Simulation summary

At the HSE06 level, SnCsTe2 [#140] (remark: doubtful: it includes the strain energy of another functional's geometry) shows a ΔEf of -0.61 eV atom⁻¹.
According to SG4, Ni3Ti2 [#63] (+1% strain applied along the [100] axis) has a N(E) within ~0.2 eV of EF of 0.750 states/eV per atom, a strain energy of 0.735 meV atom⁻¹ and a uniaxial stress σ (positive in tension) of 2.145 GPa.
According to r2SCAN, Sc2SSe2 [Immm] has a ΔEf of -2.02 eV atom⁻¹.
At the PBEsol+DMFT level, In3AlRh2Cu2Fe4Hf4 [#42] (biaxially strained by -1% in the (001) plane) shows a largest local d moment surviving at long times in the paramagnet of 0.890 μB, a maximum instantaneous local moment of a d shell of 1.858 μB and a quasiparticle mass enhancement of 1.973.
At the r2SCAN level, MoCrSi2C4 [#156] (constrained to the NbMoSi2C4 lattice) shows a theoretical electronic band gap of 0.00 eV.
At the MACE-MPA-0+D3(BJ) (machine-learned potential) level, naphthalene [#14] (P = 1 GPa) (remark: doubtful: it relaxed to a cell whose proportions differ from the given one's by over 8%) shows a mean atomic volume of 9.0 Å3/atom. Experiment gives C10H8 (P21/c) at ambient pressure a volume of 10.22 Å³/atom (173 K, diffraction).
At the vdW-DF-cx level, molybdenum diphosphide [#36] shows a mean atomic volume of 14.7 Å3/atom.
At the SOGGA level, Ag4In3 [I4/mmm] shows a theoretical electronic band gap of 0.00 eV.
At the r2SCAN+D3(BJ) level, C6FI2N3O6 [#5] (remark: doubtful: it includes the strain energy of another functional's geometry) shows a ΔEf of -0.08 eV atom⁻¹.
According to LDA, Hf6AlGaN [F-43m] (on the lattice of Hf6InGaN) has a theoretical electronic band gap of 0.00 eV.
At the r2SCAN+D3(BJ) level, C10H6Br2AgI4N2 [#2] (P = 1 GPa) shows a cell parameter a of 6.594 Å, a unit cell dimension b of 8.573 Å, a c-axis length of 8.468 Å, a D_calc of 3.630 g/cm³, a mean distance to the closest neighbouring atom of 1.473 Å and a shortest Br–neighbor distance in the first coordination shell of 2.622 Å.
At the HSE06 level, HgZn2S2Te [#8] shows a theoretical electronic band gap of 1.45 eV.
At the SevenNet-0 (machine-learned potential) level, OsMn7 [#139] shows a mean atomic volume of 11.2 Å3/atom.
According to PBEsol+SOC, iron(II) sulfide [#194] has a theoretical electronic band gap of 0.00 eV. Experiment gives FeS (phase not stated) a band gap of 0.1 eV.
According to PBEsol, AuUCsS3 [#63] has a net spin moment of 0.33 μB/atom.
According to r2SCAN+D3(BJ), GaAuSeTe [#187] (constrained to the InGaSeTe lattice) has a theoretical electronic band gap of 0.00 eV.
At the HSE06 level, BiCuAg [#139] (+2.4% strain applied along the [100] axis) shows a theoretical electronic band gap of 0.00 eV.
According to M08-SO, pyrochlore Bi2Sn2O7 [Fd-3m] (+1% uniaxial strain along [110]) has a theoretical min. direct gap of 6.598 eV and a median of the optical transition energies of 10.29 eV.
According to BEEF-vdW, tantalum disulfide [#166] has a ΔEf of -1.06 eV atom⁻¹. Experimentally, TaS2 (phase not stated) has a formation enthalpy of -84.6 kcal/mol, or -1.22 eV/atom (298 K).
At the rVV10 level, C16H10HgN4O2 [P-1] (at 2 GPa) shows a conduction-band effective mass of 0.76 m_0.
At the r2SCAN level, ScLu3Sb4 [#221] shows a cell parameter a of 6.032 Å, a D_calc of 7.997 g/cm³, a mean distance to the closest neighbouring atom of 3.016 Å, a shortest Sc–neighbor distance in the first coordination shell of 3.016 Å and a maximum first-shell Sc–neighbour separation r_max of 3.016 Å.
According to SevenNet-l3i5 (machine-learned potential), AlB2-type zirconium diboride [#191] (-1% strain applied along the [0001] axis) has a strain energy of 1.214 meV atom⁻¹ and a uniaxial stress σ (positive in tension) of -3.778 GPa.
At the PBEsol level, AuAgN2O6 [#3] (P = 4 GPa) (remark: doubtful) shows a harmonic mean of the directional hole effective masses of 1.783 m_0.
According to LDA+U+SOC, strontium plumbate [#167] has a conduction-band effective mass of 0.50 m_0.